| formula | symmetry | case | theory | remark | result | experiment |
|---|---|---|---|---|---|---|
| ZnCd2Hg3Te6 | P3m1 | - | PET-MAD-S 1.6+D3(BJ) (machine-learned potential) | - | shear modulus (VRH average) 13.03 GPa; isotropic Young's modulus in the Voigt–Reuss–Hill (VRH) scheme 35.45 GPa; single-crystal elastic constant C11 63.41 GPa; single-crystal elastic constant C12 32.25 GPa; single-crystal elastic constant C13 28.87 GPa; single-crystal elastic constant C33 73.49 GPa | - |
| VMn2Zn | #123 | - | AM05 | doubtful | total magnetic moment per atom 0.84 Bohr magnetons per atom | - |
| TaIrCoNi | #119 | - | r²SCAN+rVV10 | - | total magnetic moment per atom 0.42 Bohr magnetons per atom | - |
| L12 Fe3Ge | - | -3% uniaxial deformation along [111], cell otherwise fixed | r2SCAN meta-GGA | without LO-TO splitting | highest-frequency Γ mode without LO–TO splitting 318 cm⁻¹ | - |
| Ba2TaO4 | #139 | - | DFT (PBEsol) | - | K0 129 GPa | - |
| SnPd2Cu | #225 | - | HISS+SOC | - | density of states N(E) averaged over approximately EF ± 0.2 eV 0.286 states/eV per atom; mean Fermi velocity ⟨vF⟩ 12.23 10⁵ m/s | - |
| PbZn3Se4 | #215 | in the unit cell of PbZn3S4 | MACE-MPA-0 (machine-learned potential) | without LO-TO splitting | highest-frequency Γ mode without LO–TO splitting 246 cm⁻¹ | - |
| Sn2OF2 | C2/m | - | rVV10 | - | enthalpy of formation -2.03 eV atom⁻¹ | - |
| YScInN3 | #107 | - | DSH | - | calculated smallest direct gap 1.922 eV | - |
| BaCu2P4 | #139 | - | r2SCAN meta-GGA | - | bulk resistivity at room temperature 78.3 uOhm cm | - |
| γ-Ge3N4 | Fd-3m | -2% uniaxial strain along [001] | HSE06 hybrid DFT | - | mass per unit volume 6.673 g/cc; ⟨dNN⟩ 1.904 Å; minimum distance from Ge to its nearest neighbors 1.882 Å; first-shell Ge bond distance (max.) 1.991 Å; mean transverse normal strain 0.624 % | unstrained Ge3N4 (γ, spinel, Fd-3m): density 6.57 g/cm³ |
| lithium tungstate | #227 | - | HSE06+BSE | - | binding energy E_bind of the lowest momentum-direct exciton 2.028 eV; optical gap (lowest bright exciton) 4.381 eV; index of refraction at 589 nm (excitons included) 1.922 | Li2WO4 (R-3): refractive index 1.658 (powder, at 589 nm, in the basal plane, grain immersion) |
| TiO2 | Pna21 | on the lattice of GeO2 | PET-MAD-S 1.6 (machine-learned potential) | without LO-TO splitting | highest-frequency Γ mode without LO–TO splitting 909 cm⁻¹ | unstrained TiO2 (rutile, P42/mnm): highest zone-centre phonon 826 cm⁻¹ (Raman) |
| SrRu3Ga2 | #191 | - | HSE06 hybrid DFT | - | density of states N(E) averaged over approximately EF ± 0.2 eV 0.527 states/eV per atom; spin polarization near the Fermi level -19.49 %; largest local spin magnetic moment μ_spin 1.287 μ_B | - |
| BaHBrCl | #6 | +0.5% (001) biaxial strain | r2SCAN meta-GGA | - | elastic strain energy 0.193 meV per atom; direction-averaged in-plane stress σip (positive for tension) 0.227 GPa | - |
| NaLaAuAs | #216 | - | r2SCAN meta-GGA | - | average volume per atom 24.1 Å3/atom | - |
| GaAlTeS | P3m1 | -2.4% biaxial strain in the (0001) plane | PET-OMAD-S+D3(BJ) (machine-learned potential) | - | elastic strain energy 9.199 meV per atom; direction-averaged in-plane stress σip (positive for tension) -2.670 GPa | - |
| TiPt3S3Se5 | #6 | - | vdW-DF3-opt1 | doubtful: it includes the strain energy of another functional's geometry | enthalpy of formation -0.60 eV atom⁻¹ | - |
| PdTeSe | #11 | - | HSE06 hybrid DFT | - | density of states N(E) averaged over approximately EF ± 0.2 eV 0.362 states/eV per atom | - |
| ordered LiGa0.5Al0.5Se2 | #121 | - | DFT (PBEsol) | - | average volume per atom 22.6 Å3/atom | - |
| Zr2TeSe3Cl4 | #8 | - | r²SCAN+D3(BJ) | - | direction-averaged hole mass mh (harmonic mean) 1.075 m_e; maximum zone-centre vibrational frequency of the computational cell 313.4 cm⁻¹; mixing energy relative to ZrSe2Cl2 and ZrTe2Cl2 in the C2/m structure -8.373 meV per atom | - |
| θ-Al2O3 | C2/m | - | r2SCAN meta-GGA | - | minimum distance from Al to its nearest neighbors 1.754 Å; first-shell Al bond distance (max.) 1.997 Å | - |
| delta-gallium selenide | #186 | -2% [11-20] uniaxial strain | r²SCAN+D3(BJ) | - | a 3.749 Å; c 32.31 Å; mass per unit volume 5.086 g/cc; ⟨dNN⟩ 2.436 Å; minimum distance from Ga to its nearest neighbors 2.429 Å; first-shell Ga bond distance (max.) 2.457 Å | unstrained GaSe (4-layer polytype, P63mc): a = 3.755, c = 31.99 Å (crystal structure determination); unstrained GaSe (hexagonal, layered): density 5.03 g/cm³ |
| NaLaTe2 | #160 | - | HSE06 hybrid DFT | - | calculated energy gap 2.03 eV | - |